Cs₃TeO₃F₃ (space group No. 146) was studied in DFT-PBEsol, where its G_VRH equals 10.96 GPa, its VRH-averaged elastic modulus E equals 29.48 GPa, its stiffness matrix element C11 equals 46.70 GPa, its stiffness matrix element C12 equals 27.02 GPa and its stiffness matrix element C13 equals 26.02 GPa.
Sr₂CdAl₇ (space group No. 115) was studied in DFT-r2SCAN, where its DOS within ~0.2 eV of E_F equals 0.201 states/eV per atom.
CoTe₅ (space group No. 65) was studied in PBEsol+DMFT, where its largest persistent d-electron local moment in the paramagnet equals 0.526 μB, its maximum short-time (τ = 0) d-shell moment equals 1.381 μB and its mass enhancement factor equals 1.560.
Within DFT-HSE06, ordered CsCuCdSe₁.₅S₀.₅ (space group No. 8) (uniaxial [100] strain of +0.75%) is found to have a lattice constant a of 14.77 angstrom, a b of 6.764 angstrom, a lattice constant c of 6.074 angstrom, a ρ_calc of 4.853 g/cm³, an average nearest-neighbor distance of 2.588 angstrom and a shortest Cd–X distance (X in the first shell) of 2.590 angstrom.
Within MACE-MPA-0 (machine-learned potential), ordered ScTa₀.₅Nb₀.₅O₄ (space group No. 30) (pressurized to 8 GPa) is found to have a cell volume per atom of 11.4 Å³ per atom.
Within DFT-r2SCAN, SrTi2HfO6 (space group P4/mmm) (at 6 GPa) is found to have a cell volume per atom of 11.2 Å³ per atom.
V₅S₈ (space group No. 12) was studied in TM, where its DOS within ~0.4 eV of E_F equals 0.468 states/eV per atom, its near-E_F spin polarization equals 55.62 % and its highest spin moment of any atom equals 1.829 μB. In experiments on it, the ordered moment is 1.5 μB (for V, neutron diffraction).
Within HISS, Y₅O₇ (space group No. 12) (uniaxial [010] strain of +1.5%) is found to have a DOS within ~0.4 eV of E_F of 0.105 states/eV per atom, an E_strained − E_unstrained of 2.484 meV atom⁻¹ and a uniaxial normal stress (compression negative) of 3.958 GPa.
Within PET-OMat-S (machine-learned potential), Ag₂Li₂TiS₄ (space group No. 121) (uniaxial [001] strain of -2%) is found to have an E_strained − E_unstrained of 0.841 meV atom⁻¹ and a uniaxial normal stress (compression negative) of -0.610 GPa.
La₄CuIn₃ (space group No. 123) was studied in DFT-r2SCAN, where its cell volume per atom equals 29.1 Å³ per atom.
Within DFT-r2SCAN, Na₃CrBr₆ (space group No. 163) is found to have a highest spin moment of any atom of 2.874 μB.
Within DFT-PBEsol, CaMn3SiGe3O12 (space group R-3) (remark: not the ground state) is found to have a lowest optical phonon frequency at Γ (imaginary shown as negative) of -86.91 cm⁻¹.
MoNi₃ (space group No. 166) was studied in DFT-HSE06, where its net magnetic moment μ equals 0.53 μB per atom.
Within HSEsol, HfTiAsB (space group No. 186) is found to have a DOS within ~0.2 eV of E_F of 0.252 states/eV per atom.
RuIr₃ (space group No. 221) (lattice parameters set to FeIr₃ values) was studied in DFT-r2SCAN (remark: doubtful), where its average electron speed at the Fermi level equals 6.914 10⁵ m/s.
Within mBJ, SnCdSSe (space group No. 10) is found to have a lowest photon energy hν with α ≥ 10 μm⁻¹ of 1.782 eV, a reflectance at 589 nm of 44.93 %, a real refractive index (589 nm) of 4.564, a real refractive index (193 nm) of 1.167 and an absorption index k at 193 nm of 1.850.